CsCl-type PdLi, (111) biaxial strain, ε = +2% / DFT (r2SCAN) / lattice constant a: 2.987 Å / density: 7.070 g/cm³ / mean distance to the nearest neighbour: 2.530 Å / shortest distance from Pd to its first shell of neighbours: 2.530 Å / longest distance from Pd to its first shell of neighbours: 2.605 Å / strain normal to the (111) plane: -1.322 %; vs expt.: unstrained PdLi (Pm-3m): a = 2.977 Å (diffraction)
Hf2O in P-3m1 / HISS / volume: 15.2 Å³/atom
Ni2Sn in Fd-3m / optB88-vdW / volume: 14.4 Å³/atom
monoclinic cesium silver aluminum fluoride (CsAgAlF6) in C2, No. 5 / DFT (r2SCAN) / density of states within about 0.2 eV of the Fermi level: 0.620 states/eV per atom
monoclinic Ni-Pt compound NiPt4 in C2/m, No. 12 / EAM (force field) / volume: 14.2 Å³/atom
orthorhombic B4P3N in Imm2, No. 44, (010)-plane biaxial strain: +3%, cell clamped out of plane / r²SCAN+rVV10 / mean distance to the nearest neighbour: 1.681 Å / shortest distance from B to its first shell of neighbours: 1.503 Å / longest distance from B to its first shell of neighbours: 1.865 Å
hexagonal Pd-In compound Pd5In in P-62m, No. 189 / r²SCAN+rVV10 / density of states within about 0.2 eV of the Fermi level: 0.686 states/eV per atom
tetragonal Ta-Ni compound TaNi in P4/nmm, No. 129, (001) biaxial strain, ε = +1.5% / HISS / density of states within about 0.2 eV of the Fermi level: 0.375 states/eV per atom / mean Fermi velocity: 5.993 10⁵ m/s / energy relative to the unstrained cell: 7.611 meV/atom / mean in-plane stress, positive in tension: 5.611 GPa
rhombohedral silver aluminum selenide (AgAlSe2) in R-3m, No. 166 / HSE03 / calculated smallest direct gap: 2.057 eV; vs expt.: AgAlSe2 (I-42d): band gap 2.7 eV (powder, diffuse reflectance)
orthorhombic Cr-Au compound CrAu5 in Pmmm, No. 47 / DFT (r2SCAN) / density of states within about 0.4 eV of the Fermi level: 0.312 states/eV per atom / largest spin moment on one atom: 3.956 μB
tetragonal magnesium scandium tin nitride (MgSc2SnN4) in I-42m, No. 121 / hybrid DFT (HSE06) / calculated band gap: 3.17 eV
orthorhombic ordered Sc0.25Ga0.5Al0.25N in Cmmm, No. 65, (010) biaxial strain, ε = +2% / hybrid DFT (HSE06) / calculated smallest direct gap: 1.657 eV / energy relative to the unstrained cell: 8.260 meV/atom / mean in-plane stress, positive in tension: 6.662 GPa
monoclinic SnZnCu2SeTe3 in Cm, No. 8 / AM05 (remark: doubtful: it includes the strain energy of another functional's geometry) / formation energy: -0.22 eV/atom
orthorhombic W2CSi in Imm2, No. 44 / PET-MAD-S 1.6 (machine-learned potential) / volume: 12.8 Å³/atom
Cu3In4 in Cmmm / PET-OMAD-S (machine-learned potential) / formation energy: 0.07 eV/atom
trigonal Nb3TiC2Sn2 in P3m1, No. 156 / TM / density of states within about 0.2 eV of the Fermi level: 0.519 states/eV per atom